Calculated properties

Task: estimate the HSE06+D3(BJ) result for a Lu dopant on a Ti site in 1T-TiS2 (1 out of 9).
Answer: calculated largest energy gap near the Fermi level 0.754 eV and calculated E_LUMO − E_HOMO 0.000 eV
Experimentally, undoped TiS2 (CdI2 type, P-3m1) has a band gap of 0.3 eV (single crystal).

Q: What does r2SCAN meta-GGA give for a neutral O interstitial in Sr2CaPbTe4 [P2/m] (32-atom cell)?
A: The calculated largest energy gap near the Fermi level is 1.832 eV and the calculated E_LUMO − E_HOMO is 1.832 eV.

Q: What does HSE06 hybrid DFT give for the neutral N vacancy in KAg3CdC6N6 [No. 149] (34-site supercell) (remark: doubtful)?
A: The calculated largest energy gap near the Fermi level is 1.631 eV.

Task: estimate the r2SCAN meta-GGA result for Sn substituting for As in K2CaMgAs2 [P-4m2] (1 in 8).
Answer: calculated largest energy gap near the Fermi level 0.498 eV and calculated E_LUMO − E_HOMO 0.456 eV

Task: estimate the DFT-LDA result for a Ga dopant on a Zn site in LiNbO3-type ZnGeO3 [No. 161] (1 out of 8).
Answer: calculated largest energy gap near the Fermi level 1.337 eV and calculated E_LUMO − E_HOMO 0.000 eV

Q: What does DD-RSH-CAM give for the cadmium zinc sulfide Cd6ZnS7 [No. 22]?
A: The calculated largest energy gap near the Fermi level is 2.717 eV and the calculated E_LUMO − E_HOMO is 2.717 eV.

Q: What does HSE06 hybrid DFT give for the cadmium mercury zinc sulfide Cd3HgZn4S8 [No. 6]?
A: The calculated largest energy gap near the Fermi level is 2.047 eV and the calculated E_LUMO − E_HOMO is 2.047 eV.

Q: What does HSE06 hybrid DFT give for a Ni dopant on an Al site in pseudobrookite-type Al2TiO5 (doped with 8.33% nickel) (remark: doubtful: the cell isn't fully relaxed)?
A: The calculated largest energy gap near the Fermi level is 2.647 eV, the calculated E_LUMO − E_HOMO is 2.647 eV, the M_tot per cell is 3 Bohr magnetons and the maximum local spin moment is 2.137 Bohr magnetons.

Q: What does DD-RSH-CAM give for rhombohedral Al4C3?
A: The calculated largest energy gap near the Fermi level is 2.313 eV and the calculated E_LUMO − E_HOMO is 2.313 eV.
Experiment gives Al4C3 (R-3m) a band gap of 2.3 eV (single crystal, optical absorption).

Task: estimate the DFT (PBEsol) result for a Sr dopant on a Cs site in cesium palladium hydride Cs2PdH2 [No. 139] (1 out of 10).
Answer: calculated largest energy gap near the Fermi level 1.231 eV and calculated E_LUMO − E_HOMO 0.000 eV

Task: estimate the DD-r2SCANH result for In2Si2O7 [No. 227].
Answer: calculated largest energy gap near the Fermi level 5.029 eV and calculated E_LUMO − E_HOMO 5.029 eV

Task: estimate the r2SCAN0 result for an Al dopant on a Ga site in chalcopyrite AgGaSe2 (1 out of 10).
Answer: calculated largest energy gap near the Fermi level 2.542 eV and calculated E_LUMO − E_HOMO 2.542 eV
In experiments on undoped AgGaSe2 (chalcopyrite, I-42d), the band gap is 1.83 eV (300 K).

Task: estimate the HSE06 hybrid DFT result for N substituting for O (2-fold site) in Ag3AsO4 [P-1] (1 in 16).
Answer: calculated largest energy gap near the Fermi level 0.567 eV, calculated E_LUMO − E_HOMO 0.567 eV and maximum local spin moment 0.327 Bohr magnetons
As measured, Ag3AsO4 (P-43n) has an optical gap of 1.55 eV (from a Tauc plot for direct transitions, at an unstated temperature, by diffuse reflectance, on a powder).

Q: What does sX-LDA give for Au substituting for Mg in Mg2InSbN4 [Pmn21] (1 in 8) (remark: doubtful)?
A: The calculated largest energy gap near the Fermi level is 0.852 eV.

Task: estimate the TASK result for an O dopant on a N site (next to 2 Ga and 2 In) in indium gallium aluminum nitride In2GaAlN4 [No. 38] (doped with 4.17% oxygen).
Answer: calculated largest energy gap near the Fermi level 1.499 eV and calculated E_LUMO − E_HOMO 0.000 eV

Q: What does HSE06 hybrid DFT give for a vanadium dopant on a Zn site in B1 ZnO (doped with 6.25% vanadium) (remark: doubtful: the cell may not be fully relaxed)?
A: The calculated largest energy gap near the Fermi level is 2.160 eV and the calculated E_LUMO − E_HOMO is 0.597 eV.
In experiments on undoped ZnO (P63mc), the band gap is 3.4 eV (298 K).